First-principles data

At the LDA level, SrGaAl2As in P3m1 shows a density of states within about 0.2 eV of the Fermi level of 0.246 states/eV per atom.

According to GGA-PBEsol, a 2D sheet of Pt4S4Te3Se (remark: doubtful: the cell and its end members may not have kept one structure) has an energy of mixing from PtSSe and PtSTe as such sheets of 0.713 meV/atom.

According to GGA-PBE, Ge2SnN4 in Cc (remark: doubtful) has a hole mass (harmonic mean over directions) of 1.518 m_e.

At the HSE06@PBE level, the (001) surface of monoclinic HfZrO4 in P2_1/c, #14 (5.4 Å thin film) shows an ionization energy of 7.91 eV.

At the GGA-PBEsol level, monoclinic Co2NiSi6 in C2/m, #12 shows a density of states within about 0.4 eV of the Fermi level of 0.250 states/eV per atom.

According to GGA-PBE, monoclinic LiSbSe2 in Cm, #8 has a lattice constant a of 5.774 Å, a lattice constant b of 5.729 Å, a lattice constant c of 5.922 Å, a density of 4.863 g/cm³, a mean distance to the nearest neighbour of 2.655 Å and a β of the conventional cell of 92.00 °.

At the LDA level, HfZrNi2Sn2 in R3m shows a lowest optical phonon at the zone centre (negative if imaginary) of 117.1 cm⁻¹.

According to HSE06@PBE, a 2D sheet of trigonal HfSSe in P3m1, #156 (5L) has a theoretical band gap of 1.41 eV.

According to PET-MAD-S 1.6+D3(BJ) (machine-learned potential), rhombohedral Bi2Te3 in R-3m, #166 has a volume of 35.0 Å³ per atom. In experiments on it, the volume is 33.95 Å³/atom (diffraction).

At the LDA level, rhombohedral LiGaAsI in R3m, #160 shows a hole mass (harmonic mean over directions) of 0.140 m_e.

At the PBE+D3(BJ) level, the (100) surface of tetragonal Cd3SeTe2 in I-4m2, #119 (9.0 Å thin film) shows an ionization energy of 5.31 eV.

According to MACE-MPA-0 (machine-learned potential), monoclinic Mg9Zn2CdO12 in C2/m, #12 has a shear modulus (Hill average) of 86.39 GPa, a Young's modulus (Hill average) of 217.1 GPa, a highest zone-centre vibration of the computed cell of 582.2 cm⁻¹ and an energy of mixing from Mg3ZnO4 and Mg3CdO4 in the R-3m structure of 9.417 meV/atom.

According to GGA-PBEsol, the (010) surface of monoclinic NbW3Ti2C6 in C2/m, #12 (4.6 Å thin film) has a surface energy of 3.33 J/m².

At the LDA level, a neutral S vacancy (site 2 of 2) in trigonal Pt3S2Se4 in P3m1, #156 (36 atoms per supercell, pure elements as reference) (remark: doubtful: it includes the strain energy of another functional's geometry) shows a formation energy of 2.22 eV.

At the r²SCAN level, Ba substituting for K in KNO3 in R3m (1 in 7) (remark: doubtful) shows a substitution energy of -1.26 eV.

At the GGA-PBE level, rhombohedral ZrTiN2 in R-3m, #166 shows a formation energy of -1.70 eV per atom.

At the LDA level, a Ga substitutional on Ni in trigonal PtNiAl3 in P3m1, #156 (1/6 substitution) (remark: doubtful: it includes the strain energy of another functional's geometry) shows a substitution energy of 1.70 eV.

According to GGA-PBEsol, a N substitutional on O (site 2 of 4) in monoclinic K5NaSb2O8 in P2, #3 (dopant: N, 12.5%) (remark: doubtful) has a largest spin moment on one atom of 0.567 μB.

At the GGA-PBE level, trigonal CdZn2Se3 in P3m1, #156 shows a theoretical band gap of 0.69 eV.

At the GGA-PBE level, Ge substituting for Pb in SiPb in P63mc (1 in 18) shows a substitution energy of -0.55 eV.

At the PET-OMat-S (machine-learned potential) level, a sheet of Ni2Ga2S4Br3Cl shows a formation energy of -0.54 eV per atom.

According to GGA-PBEsol, a neutral Ta vacancy (site 2 of 3) in hexagonal TaC in P6_3mc, #186 (simulation box of 36 atoms) has a density of states within about 0.4 eV of the Fermi level of 0.412 states/eV per atom.

At the GGA-PBE level, the (010) surface of TaMo5 in Cmmm (13.5 Å film) shows a mean distance to the nearest neighbour of 2.707 Å, a distance between the film's outermost nuclei of 11.23 Å and a shortest distance between two atoms of 2.652 Å.

According to GGA-PBE, a neutral Al vacancy in cubic MoAl12 in Im-3, #204 (simulation box of 26 atoms) has a density of states within about 0.4 eV of the Fermi level of 0.428 states/eV per atom.

According to r²SCAN, rhombohedral InGaPAs in R3m, #160 (remark: doubtful: it includes the strain energy of another functional's geometry) has a formation energy of -0.37 eV per atom.

At the GGA-PBEsol level, a Sb substitutional on Ge in hexagonal Cs2GeCS in P-6m2, #187 (1/7 substitution) shows a substitution energy of 0.00 eV.

According to GGA-PBE, the (0001) surface of trigonal SnO2 in P3_121, #152 (10.6 Å thin film) has an ionization energy of 7.47 eV. When SnO2 (rutile, P42/mnm) is measured, the ionisation energy is 8.5 eV.

At the PET-MAD-S 1.6 (machine-learned potential) level, a neutral F interstitial in tetragonal CdIn2Se4 in P-42m, #111 (28 atoms per supercell, pure elements as reference) shows a formation energy of -2.21 eV.

At the MACE-MPA-0 (machine-learned potential) level, orthorhombic W2Co5Mo in Cmmm, #65 shows a formation energy of 0.07 eV per atom.

According to r2SCAN+D3(BJ), a 2D sheet of orthorhombic AlOCl in Pmmn, #59 (2L) has a theoretical band gap of 6.88 eV.

At the HSE06 level, the (11-20) surface of hexagonal TiSiC2 in P6_3mc, #186 (8.1 Å thin film) shows an electron affinity of 3.29 eV.

According to HSE06@PBE, monoclinic GeSi3 in P2/m, #10 has a theoretical smallest direct gap of 1.171 eV.